We ran r2SCAN on GaHIn₂O₅ [#31] and found that its bulk modulus K is 143 GPa.

When antifluorite Li2Te [Fm-3m] is calculated with r2SCAN+rVV10, the bulk modulus K is 28 GPa.

When O₅TiW [#85] is calculated with r2SCAN+U+rVV10, the bulk modulus K is 44 GPa.

We ran r2SCAN+rVV10 on rock-salt GeTe and found that its bulk modulus K is 54 GPa. In the lab, GeTe (R3m) shows a bulk modulus of 36.7 GPa (resonant ultrasound spectroscopy at room temperature).

When Ni2Al2O2(AsO3)(AsO4) [P-1] is calculated with r2SCAN+U, the bulk modulus K is 111 GPa.

When Ga₂MgTe₄ [#7] is calculated with r2SCAN, the bulk modulus K is 28 GPa.

When AgAlCr4Te8 [F-43m] is calculated with PBEsol, the bulk modulus K is 60 GPa.

We ran r2SCAN on C₆Ge₄Hf₁₂InTl [#174] and found that its bulk modulus K is 153 GPa.

When Se₄TaW [#164] is calculated with r2SCAN+D4, the bulk modulus K is 45 GPa.

We ran r2SCAN on C₈Nb₃Sc₆ [#2] and found that its bulk modulus K is 184 GPa.

When Ge₂S₈Sc₈Th [#5] is calculated with r2SCAN, the bulk modulus K is 86 GPa.

We ran r2SCAN on Cd₁₄Mg₂S₁₅Te [#123] and found that its bulk modulus K is 79 GPa.